We ran PET-OMAD-S (machine-learned potential) on Ti5Nb in P-62m and found that its volume is 17 Å³/atom. When strontium telluride in P6_3/mmc, No. 194 (uniaxial [11-20] strain of +1.2%) is calculated with revPBE0, the calculated smallest direct gap is 3.660 eV. Experiment gives unstrained SrTe (Fm-3m) a smallest direct gap of 3.6 eV (optical spectroscopy). When FrLiS in Cmcm, No. 63 is calculated with r²SCAN, the volume is 37 Å³/atom. We ran GLLB-SC on Ga2GeSe in I-42d, No. 122 (at p = 2 GPa) and found that its calculated smallest direct gap is 1.066 eV. We ran GGA-PBEsol on Ta2TiN3 in Amm2, No. 38 and found that its longitudinal speed of sound in a polycrystal is 7.122 km/s, its transverse speed of sound in a polycrystal is 4.251 km/s and its elastic Debye temperature is 644.1 K. We ran optPBE-vdW on Au4Al in I4/m, No. 87 and found that its calculated band gap is 0.0 eV. In the lab, Au4Al (cubic) shows a band gap of 0 eV (metallic, no gap). When BaPt2Ni in R-3m is calculated with r²SCAN, the volume is 23 Å³/atom. We ran DFT-LDA on CaCd2C3N6 in C2/m and found that its longitudinal speed of sound in a polycrystal is 5.563 km/s, its transverse speed of sound in a polycrystal is 2.227 km/s and its elastic Debye temperature is 321.0 K.